With sX-LDA, we obtain for MnLi2Cl4 (I-4, #82) a hole effective mass (harmonic mean over directions) of 1.546 m0 and a maximum atom-resolved spin moment of 4.687 μ_B.
With HSE06, we obtain for TeO2 (Ima2) a computed E_g^dir of 4.010 eV. Measurements on TeO2 (alpha-TeO2 (paratellurite), P41212) find a smallest direct gap of 3.79 eV (powder, diffuse reflectance spectroscopy).
With PBEsol, we obtain for WGeO4 (Pnna, #52) (+2% biaxial strain in the (001) plane, other dimensions held) a computed bandgap energy of 1.42 eV.
Calculations on RuSr3O6 (C2/m, #12) (-1.5% uniaxial strain along [100]) with HSE06 yield a net spin moment of 0.20 μ_B/atom.
Calculations on Pt3CoSc4 (Pmm2, #25) with vdW-DF-cx (remark: doubtful: the smearing may have much effect on the result) yield a net spin moment of 0.00 μ_B/atom.
With HSE06, we obtain for Ni5Co6Ir (Cmmm, #65) (+4.5% uniaxial strain along [001], other dimensions held) a net spin moment of 1.37 μ_B/atom.
Calculations on silver hexachlororhenate (Fm-3m, #225) with WC yield an E_onset (α = 10 μm⁻¹) of 2.106 eV, a reflectivity R(λ = 589 nm) of 26.20 %, a refractive index n (λ = 589 nm) of 3.017, an optical constant k at λ = 589 nm of 0.465, a refractive index n (λ = 193 nm) of 1.899 and an optical constant k at λ = 193 nm of 0.996.
With rSCAN, we obtain for fluorite-type germanium dioxide an electronic DOS in a window of about ±0.2 eV centered on the Fermi energy of 0.017 states/eV per atom.
Calculations on RuCoPbO6 (P312) (-2.25% uniaxial strain along [0001]) with r2SCAN yield an electronic DOS in a window of about ±0.2 eV centered on the Fermi energy of 0.323 states/eV per atom, a spin polarization near the Fermi level of 71.08 % and a maximum atom-resolved spin moment of 1.165 μ_B.
With HSE06, we obtain for Cd4AsSe2I (Fmm2, #42) a V/N of 31.4 Å3/atom.
With LDA, we obtain for HfBe2 (P6/mmm, #191) a computed bandgap energy of 0.00 eV.
Calculations on BiLaS (P4/nmm, #129) (-2.4% biaxial strain in the (001) plane) with PET-OMat-S (machine-learned potential) yield a V/N of 27.1 Å3/atom.